According to SevenNet-0+D3(BJ) (machine-learned potential), ZnGa₂ZrN₄ (space group I4̄) has an elastic constant C44 of 85.22 GPa, a Poisson's ratio (Hill average) of 0.338, a longitudinal speed of sound in a polycrystal of 6.400 km/s, a transverse speed of sound in a polycrystal of 3.167 km/s and an elastic Debye temperature of 453.9 K.
According to MS2, Ta2NbPt3Al6 (space group Cmmm) (remark: doubtful: it includes the strain energy of another functional's geometry) has a formation energy of -0.62 eV/atom.
According to optB88-vdW, Rb₂MnCl₅Br (space group I4mm) (remark: doubtful: it includes the strain energy of another functional's geometry) has a formation energy of -1.67 eV/atom.
According to PBEsol, PdAuCuSn₂ (space group P3m1) has an elastic constant C33 of 213.9 GPa, an elastic constant C44 of 18.63 GPa, a Poisson's ratio (Hill average) of 0.411, a longitudinal speed of sound in a polycrystal of 3.599 km/s, a transverse speed of sound in a polycrystal of 1.400 km/s and an elastic Debye temperature of 177.7 K.
At the HSE12 level, CdTiO₃ (space group Cmc2₁) shows a calculated smallest direct gap of 4.247 eV. In experiments on CdTiO3 (Pnma), the band gap is 2.8 eV (powder, diffuse reflectance).
According to r2SCAN, LiZnBO₃ (space group P1̄) has a volume of 9.9 Å³/atom.
According to SOGGA, CsRb₂LuI₆ (space group R3) has a shear modulus (Hill average) of 2.80 GPa, a Young's modulus (Hill average) of 7.63 GPa, an elastic constant C11 of 15.71 GPa, an elastic constant C12 of 10.74 GPa and an elastic constant C13 of 7.71 GPa.
According to PBEsol, ZnSbO2I (space group P21/m) has a density of 5.665 g/cm³, a mean distance to the nearest neighbour of 2.135 Å, a lattice constant a of 6.943 Å, a lattice constant b of 4.081 Å, a lattice constant c of 7.175 Å and a β of the conventional cell of 93.90 °.
According to r2SCAN, Rb₂NaRhF₆ (space group Fm3̄m) has a lowest optical phonon at the zone centre (negative if imaginary) of 85.02 cm⁻¹.
According to PET-MAD-S 1.6 (machine-learned potential), YCu₂Al (space group R3̄m) has a bulk modulus of 78 GPa.
At the B1WC level, ScGaN₂ (space group P4/nmm) shows a calculated band gap of 1.47 eV.
At the PBEsol level, BaIn₂PbCl₆ (space group R3) shows a bulk modulus of 14 GPa.